Calculations on ZnGePSb (space group I212121) with HSE06 (remark: doubtful: the step to a band edge, which was taken from another method's bands, may not hold here) yield a computed VBM–CBM gap of 0.7 eV.

Calculations on CdSnMgO3 (space group Pmm2) with PBE yield a computed lowest direct band-gap energy E_dir of 0.924 eV.

With PBEsol, we obtain for La2O2Se (space group P-3m1) (biaxial ε∥ = -0.5%, (10-10) plane) (remark: without LO-TO splitting) a highest-frequency Γ mode without LO–TO splitting of 391 1/cm.

With HSE06, we obtain for Mn2CoO3 (space group P-3m1) a magnetic moment per atom of 0.0 μ_B/atom.

Calculations on Co2OS (space group P-6m2) with PBEsol yield a formation energy per atom of -0.5 eV atom⁻¹.

With PBE, we obtain for ScPb2NbO6 (space group Amm2) (remark: doubtful) an effective mass of electrons of 0.39 m₀.

Calculations on cubic Li3Bi (space group Fm-3m) with PBE+D3(BJ) yield a harmonic average of the effective mass of holes over crystal directions of 0.205 m₀.

Calculations on NbP (space group I41md) (-0.5% biaxial strain in the (001) plane) with PET-OMat-S (machine-learned potential) yield a cell volume per atom of 16 Å³ per atom.

With PBE+D4, we obtain for In2Al2N3P (space group Pmm2) (uniaxial [100] strain of +1.5%) an electronic DOS in a window of about ±0.2 eV centered on the Fermi energy of 0.069 states/eV per atom.

Calculations on Ti4IrPd3 (space group P4/mmm) with PBEsol yield an electronic DOS in a window of about ±0.2 eV centered on the Fermi energy of 1.305 states/eV per atom.

With MACE-MPA-0 (machine-learned potential), we obtain for HfTiTaN3 (space group P-3m1) (P-3m1 order with 33% unlike pairs) a cell volume per atom of 11 Å³ per atom.

With PBE, we obtain for ordered Ge0.625Si0.375 (space group Cm) ((001) biaxial strain, ε∥ = -4.5%, ε⊥ = 0) an elastic strain energy of 56.77 meV per atom and an average of the two in-plane principal stresses (tension taken as positive) of -9.822 GPa.

With PBE, we obtain for Ga2AlP2As (space group P3m1) a computed lowest direct band-gap energy E_dir of 1.167 eV.

Calculations on 1T-SnSe2 (space group P-3m1) with LDA (remark: without LO-TO splitting) yield a highest-frequency Γ mode without LO–TO splitting of 242 1/cm.

With LDA, we obtain for ordered PbS0.5Se0.5 (space group P4/mmm) (biaxial ε∥ = +2.4%, (110) plane) a relative change in the (110) interplanar spacing of -0.403 %.

Calculations on Y2CH2 (space group I-4m2) with PBEsol yield a computed VBM–CBM gap of 0.3 eV.

Calculations on VNbO4 (space group I-4m2) (spins alternating (110) planes) with PBEsol yield a cell volume per atom of 12 Å³ per atom.

With PBE, we obtain for ordered Sn0.25Si0.75O2 (space group P-4) (in the unit cell of GeSi3O8) a mean nearest-neighbour distance of 1.656 Å and a Sn-site bond length averaged over the 4 nearest neighbours of 1.934 Å.

With PBE, we obtain for an isolated sheet of Bi2SbAsSe3Te3 (biaxially strained in plane by +1%) (remark: doubtful) a conduction band minimum below the vacuum level of 4.8 eV.

Calculations on GaAl2BAs4 (space group Pmm2) with PBEsol yield a theoretical density of 4.426 g/cm^3, a mean nearest-neighbour distance of 2.340 Å, a cell parameter a of 3.818 Å, a b lattice parameter of 3.834 Å, a cell parameter along the c axis of 11.13 Å and an As-site bond distance averaged over the first neighbor shell of 2.362 Å.

Experiment gives ZrP2 (Pnma) a = 6.505, b = 3.517, c = 8.757 Å (diffraction, on the paper's own axes). Experiment gives unstrained ZrP2 (Pnma) a density of 5.098 g/cm³ (X-ray). With PBEsol, we obtain for ZrP2 (space group Pnma) (-1.5% uniaxial strain along [010]) a cell parameter a of 6.442 Å, a b lattice parameter of 3.428 Å, a cell parameter along the c axis of 8.759 Å, a theoretical density of 5.259 g/cm^3, a mean nearest-neighbour distance of 2.574 Å and a shortest bond length from P to its first coordination sphere of 2.353 Å.

Calculations on Sn3SSeTe (space group P3m1) (in the unit cell of Pb3SSeTe) with HSE06@PBE yield a computed lowest direct band-gap energy E_dir of 0.261 eV.

Calculations on MgScSe2I (space group I-4m2) (6 GPa) with optB86b-vdW (remark: without LO-TO splitting) yield a highest-frequency Γ mode without LO–TO splitting of 342 1/cm.

With PBEsol, we obtain for Al5B2P7 (space group Imm2) a harmonic average of the effective mass of holes over crystal directions of 0.326 m₀.

With MACE-MPA-0 (machine-learned potential), we obtain for PbSrSn2O6 (space group P4/mmm) a formation energy per atom of -1.9 eV atom⁻¹.

With PET-OMat-S (machine-learned potential), we obtain for Hf6ZrN7 (space group C2/m) (biaxial ε∥ = +0.8%, (001) plane) an elastic strain energy of 2.149 meV per atom and an average of the two in-plane principal stresses (tension taken as positive) of 3.670 GPa.

Calculations on K2ClBr (space group R-3m) with HSE06@PBE yield a computed VBM–CBM gap of 5.6 eV.

In the lab, unstrained MgS (Fm-3m) shows a volume of 17.61 Å³/atom (diffraction). With r²SCAN, we obtain for MgS (space group F-43m) (uniaxial [111] strain of +0.75%) a cell volume per atom of 23 Å³ per atom.

Calculations on LiSbS2 (space group Pmmm) (at 2 GPa) with LDA yield a computed VBM–CBM gap of 0.0 eV.

With SevenNet-l3i5 (machine-learned potential), we obtain for MgCd2ZnTe4 (space group P3m1) a bulk modulus B0 of 35 GPa.

With PBEsol, we obtain for Zr2Ni (space group I4/mcm) (remark: doubtful) an ωp ∥ c of 3.218 eV.

With SevenNet-l3i5 (machine-learned potential), we obtain for TiPdSi2 (space group Pmc21) (remark: doubtful: it relaxed to a cell whose proportions differ from the given one's by over 8%) a formation energy per atom of -0.5 eV atom⁻¹.